{"formula": "tetragonal YVO₄ (yttrium orthovanadate)", "sg": "I4₁/amd", "experiment": "Young's modulus 133 GPa, C11 244.5 GPa (zircon, 300 K, ultrasonic), C12 48.9 GPa, C13 81.2 GPa, C33 313.7 GPa (zircon, 300 K, ultrasonic)", "xc": "PET-OMAD-S (machine-learned potential)", "Voigt–Reuss–Hill shear modulus [GPa]": 49.55, "VRH Young's modulus [GPa]": 132.3, "elastic stiffness constant C11 [GPa]": 238.7, "elastic stiffness constant C12 [GPa]": 49.84, "elastic stiffness constant C13 [GPa]": 83.84, "elastic stiffness constant C33 [GPa]": 306.4}
{"formula": "tetragonal IrRhScSi₂", "sg": "I4̄m2", "xc": "AM05", "calculated VBM–CBM gap [eV]": 0.0}
{"formula": "monoclinic CdMgS₂Se₂Zn₂", "sg": "C2", "xc": "BLYP", "atomic volume [A^3/atom]": 25}
{"formula": "tetragonal Co₄Ga₆NiPt", "sg": "I4/mmm", "case": "at 5 GPa", "xc": "LDA", "average DOS within approximately ±0.4 eV of the Fermi level [states/eV per atom]": 0.450}
{"formula": "cubic AlN (aluminum nitride)", "sg": "Fm3̄m", "case": "-3.6% biaxial strain parallel to (001), zero out-of-plane strain", "experiment": "AlN (F-43m): smallest direct gap 5.93 eV (film, spectroscopic ellipsometry)", "xc": "HISS", "calculated minimum direct band gap [eV]": 9.418}
{"formula": "tetragonal AsLaNi", "sg": "I4₁md", "case": "at the lattice parameters of LaPtAs", "xc": "SevenNet-0 (machine-learned potential)", "remark": "without LO-TO splitting", "highest-frequency Γ mode without LO–TO splitting [cm-1]": 159}
{"formula": "cubic BIn₃N₄", "sg": "P4̄3m", "xc": "LAK", "atomic volume [A^3/atom]": 13}
{"formula": "tetragonal Ag₂CuPt", "sg": "P4mm", "xc": "PBEsol", "electron-phonon resistivity at 300 K [μΩ cm]": 3}
{"formula": "tetragonal MgO₃Zn₂", "sg": "I4̄m2", "case": "under biaxial strain of -1% in the (001) plane", "xc": "r2SCAN", "atomic volume [A^3/atom]": 12}
{"formula": "rhombohedral BiGaGe₃Te₆", "sg": "R3m", "xc": "vdW-DF3-opt1", "atomic volume [A^3/atom]": 28}
{"formula": "rhombohedral BiO₈Sr₃V", "sg": "R3m", "xc": "TM", "calculated VBM–CBM gap [eV]": 1.8}
{"formula": "trigonal ordered Hf₀.₅Zr₀.₅N", "sg": "P3̄m1", "xc": "r2SCAN", "phonon-limited basal-plane resistivity at room temperature [μΩ cm]": 34.71, "c-axis resistivity due to electron-phonon scattering at room temperature [μΩ cm]": 9.238, "λe-ph": 0.424, "300 K electron mean free path [nm]": 7.984}